orthorhombic Ba₂CuSn₃ (Fmmm); r2SCAN; bulk modulus 42 GPa
orthorhombic NaNO₂ (Imm2); r2SCAN; bulk modulus 30 GPa [expt.: bulk modulus = 21.9 GPa (single crystal, X-ray diffraction in a diamond anvil cell)]
orthorhombic LaMg₄Zn₂ (Pnnm); r2SCAN; bulk modulus 48 GPa
cubic ZrAuIn (F4̄3m); r2SCAN+rVV10; bulk modulus 123 GPa
monoclinic KCu₃As₂ (C2/m); r2SCAN+rVV10; bulk modulus 53 GPa
orthorhombic Zr₃B₄ (Immm); r2SCAN; bulk modulus 197 GPa
orthorhombic Hf₂TiN (Immm); r2SCAN; bulk modulus 166 GPa
rhombohedral Zn₂Fe₃GaO₈ (R3̄m); r2SCAN+U; bulk modulus 187 GPa
VPd (P4/mmm); r2SCAN; bulk modulus 146 GPa
rhombohedral ThSc₂ (R3̄m); r2SCAN; bulk modulus 54 GPa
CrF3 (R-3c); r2SCAN+U; bulk modulus 41 GPa [expt.: bulk modulus = 29.2 GPa]
rhombohedral FeF₃; r2SCAN; bulk modulus 24 GPa [expt.: bulk modulus = 14 GPa (time-of-flight neutron powder diffraction to 8.28 GPa)]
UGeTe4 (Cmc21); r2SCAN; bulk modulus 17 GPa
Hf3C2N (Immm); r2SCAN; bulk modulus 259 GPa
tetragonal PbSn₄Te₅ (I4/mmm); r2SCAN+rVV10; bulk modulus 46 GPa
rock-salt HoSe (Fm3̄m); r2SCAN; bulk modulus 91 GPa